With DFT-r2SCAN, we obtain for Y2SiH (Cmcm) a formation energy of -0.72 eV per atom.

Calculations on Cr3AlCa6Si6O24 (C2/c) with r2SCAN+U yield a formation energy of -3.21 eV per atom.

With DFT-r2SCAN, we obtain for CaMnSi (P4/nmm) a formation energy of -0.53 eV per atom.

Calculations on Ga2FeHf6 (P-62m) with DFT-r2SCAN yield a formation energy of -0.33 eV per atom.

Calculations on inverse perovskite InLa3N with r2SCAN+rVV10 yield a formation energy of -1.06 eV per atom.

Calculations on thallium hexachlorostannate (Fm-3m) with DFT-r2SCAN yield a formation energy of -1.25 eV per atom.

Calculations on TiVO3 (R-3) with r2SCAN+U yield a formation energy of -2.90 eV per atom.

Calculations on Y2Cu2Ge3 (Cmcm) with DFT-r2SCAN yield a formation energy of -0.68 eV per atom.

With DFT-r2SCAN, we obtain for HfMgSc2 (P4/mmm) a formation energy of -0.02 eV per atom.

Calculations on ZnAgCa3 (Pmc2_1) with DFT-r2SCAN yield a formation energy of -0.24 eV per atom.

Calculations on YbBr2 (Fm-3m) with DFT-r2SCAN yield a formation energy of -2.10 eV per atom.

With DFT-r2SCAN, we obtain for Mg3Se2S (Cc) a formation energy of -1.52 eV per atom.

With DFT-r2SCAN, we obtain for AlDyGe (Cmcm) a formation energy of -0.73 eV per atom.

Calculations on Hf3TiO8 (I-42m) with DFT-r2SCAN yield a formation energy of -3.65 eV per atom.

With DFT-r2SCAN, we obtain for Cu4Sm3Ge4 (Immm) a formation energy of -0.68 eV per atom.

Calculations on Sr7Au5 (C2/m) with r2SCAN+rVV10 yield a formation energy of -0.63 eV per atom.

Calculations on Cr5Mo (Cmmm) with DFT-r2SCAN yield a formation energy of 0.08 eV per atom.

With DFT-r2SCAN, we obtain for Ir2ScB2 (I4/mmm) a formation energy of -0.77 eV per atom.

Calculations on AlZn2O2N (Cmc2_1) with HSEsol yield a formation energy of -1.65 eV per atom.

With r2SCAN+rVV10, we obtain for In2AgSbTe2 (I-4m2) a formation energy of -0.28 eV per atom.

With DFT-r2SCAN, we obtain for ordered Mg0.75Cd0.25Rh (R-3m) a formation energy of -0.38 eV per atom.

With DFT-r2SCAN, we obtain for V3GeC2 (P6_3/mmc) a formation energy of -0.54 eV per atom.

Calculations on Zr4NbC5 (R-3m) with DFT-r2SCAN yield a formation energy of -0.94 eV per atom.

With r2SCANh, we obtain for α-tungstia (P4/nmm) a formation energy of -2.26 eV per atom. In experiments on WO3 (P21/c), the formation enthalpy is -842.9 kJ/mol, or -2.184 eV/atom.